DFT results

SrInGa (Pnma)
functional: PBE+D3(BJ)
density of states within about 0.4 eV of the Fermi energy: 0.348 states/eV per atom

BaTi<sub>2</sub>HfO<sub>6</sub> (P4/mmm), at 8 GPa
functional: r²SCAN
density of states within about 0.2 eV of the Fermi energy: 0.450 states/eV per atom

Gd<sub>3</sub>Cu<sub>8</sub>In (P6<sub>3</sub>/mmc)
functional: PBE+U
cell parameter a: 5.284 Å
lattice constant c: 17.45 Å

zincblende Si<sub>0.5</sub>Ge<sub>0.5</sub>, at 4 GPa
functional: r²SCAN
calculated smallest direct gap: 2.632 eV

β-Cu<sub>2</sub>HgI<sub>4</sub>, +2.4% biaxial strain in the (100) plane, other dimensions held
functional: r²SCAN
remark: doubtful
E(ε) − E(0): 4.245 meV/atom

Na<sub>2</sub>FeO<sub>3</sub> (Cmc2<sub>1</sub>), -0.5% biaxial strain in the (001) plane
functional: SevenNet-0 (machine-learned potential)
E(ε) − E(0): 0.122 meV/atom
avg. in-plane stress (+ = tension): -0.260 GPa

L12 ScAl<sub>3</sub> (Pm-3m)
functional: DFT-LDA
density of states within about 0.2 eV of the Fermi energy: 0.300 states/eV per atom
mean Fermi speed: 7.672 10⁵ m/s

B20 CoSi
functional: PET-OMAD-S (machine-learned potential)
volume: 10.5 Å³ per atom

NaBrF (I4/mmm), at 3 GPa
functional: GGA-PBE
calculated energy band gap: 0.60 eV

Nb3W3C5 (Cm), +1.6% biaxial strain in the (001) plane
functional: SevenNet-l3i5 (machine-learned potential)
volume: 11.9 Å³ per atom

ordered GaAs<sub>0.75</sub>Sb<sub>0.25</sub> (Cm), +1% biaxial strain in the (001) plane
functional: GGA-PBEsol
volume: 24.4 Å³ per atom

Ga<sub>2</sub>Al<sub>2</sub>GeO<sub>8</sub> (Cm), +1.6% biaxial strain in the (001) plane
functional: GGA-PBE
cell parameter a: 12.35 Å
b lattice parameter: 3.043 Å
lattice constant c: 9.356 Å
crystal density: 4.566 g/cm^3
average distance from each atom to its closest neighbor: 1.852 Å
minimum first-shell distance around Al: 1.788 Å

Ta<sub>5</sub>NbRu<sub>6</sub> (C2/m), at 4 GPa
functional: GGA-PBEsol
density of states within about 0.4 eV of the Fermi energy: 0.848 states/eV per atom

In<sub>4</sub>PN<sub>3</sub> (P-43m)
functional: revPBE+D3(BJ)
volume: 17.9 Å³ per atom

Sn<sub>4</sub>AsF<sub>4</sub>Cl (Cm), at 4.5 GPa
functional: HSE
calculated energy band gap: 0.47 eV

CdSnN<sub>2</sub> (P3m1), at 3 GPa
functional: PET-MAD-S 1.6 (machine-learned potential)
volume: 15.4 Å³ per atom

CsRbCl2 (P4/mmm)
functional: GGA-PBEsol
static dielectric constant κ: 9.2

GaSe, 2D sheet, -0.8% biaxial strain in its plane
functional: PET-MAD-S 1.6 (machine-learned potential)
lowest optical-branch frequency at the BZ center (negative for an imaginary mode): 53.64 cm^-1

MgSiAs<sub>2</sub> (R-3m), +3% biaxial strain in the (0001) plane
functional: GGA-PBEsol
ε<sub>zz</sub> (z normal to the (0001) plane): -2.445 %

In<sub>2</sub>SbCl (R-3m), at 2 GPa
functional: GGA-PBEsol
volume: 26.9 Å³ per atom

RbSnI3 (Pm-3m)
functional: r²SCAN
volume: 48.2 Å³ per atom
observed: RbSnI3 (Pnma): volume = 41.84 Å³/atom (diffraction)

Cu3Cd3P4 (P-43m)
functional: GGA-PBEsol
formation energy: 0.12 eV per atom

BaCaMn<sub>2</sub>Bi<sub>4</sub> (P4mm), -2% biaxial strain in the (100) plane
functional: GGA-PBEsol
remark: not the ground state; doubtful
density of states within about 0.2 eV of the Fermi energy: 0.648 states/eV per atom

zincblende GaSb (F-43m), -1.6% uniaxial strain along [001]
functional: PBE+D3
E(ε) − E(0): 1.177 meV/atom
σ (uniaxial, tension positive): -0.821 GPa

ordered TiSi<sub>0.625</sub>Ge<sub>0.375</sub> (Pm)
functional: GGA-PBEsol
cell parameter a: 8.385 Å
b lattice parameter: 3.607 Å
lattice constant c: 8.696 Å
crystal density: 5.219 g/cm^3
average distance from each atom to its closest neighbor: 2.600 Å
interaxial angle β in the conventional cell: 116.3 deg

ordered Zr<sub>0.5</sub>Hf<sub>0.5</sub>C (R-3m)
functional: r2SCAN+SOC
volume: 12.8 Å³ per atom

La<sub>2</sub>Sc<sub>2</sub>FeRh (Pnma)
functional: GGA-PBE
volume: 23.3 Å³ per atom

AuCu<sub>2</sub>Cl<sub>3</sub> (Cmc2<sub>1</sub>)
functional: GGA-PBEsol
m<sub>e</sub>*: 0.49 m_0

Hf<sub>2</sub>Ag (Cmcm)
functional: GGA-PBEsol
formation energy: 0.05 eV per atom

LiBr (P63/mmc)
functional: GGA-PBEsol
v<sub>t</sub> (polycrystal): 2.186 km s⁻¹
θ<sub>D</sub>^el: 267.4 K
observed: LiBr (Fm-3m): Debye temperature = 340 K (from measurements near half the Debye temperature); LiBr (rock salt, Fm-3m): transverse speed of sound = 2.083 km/s (295 K, Hill average of single-crystal elastic constants, ultrasonic pulse)

PbRe<sub>2</sub>O<sub>6</sub> (R-3m), -2.4% uniaxial strain along [0001]
functional: GGA-PBE
density of states within about 0.4 eV of the Fermi energy: 0.414 states/eV per atom
σ (uniaxial, tension positive): -10.05 GPa

Cs<sub>2</sub>CdSeSO<sub>6</sub> (R3m), at 1.5 GPa
functional: GGA-PBEsol
volume: 17.3 Å³ per atom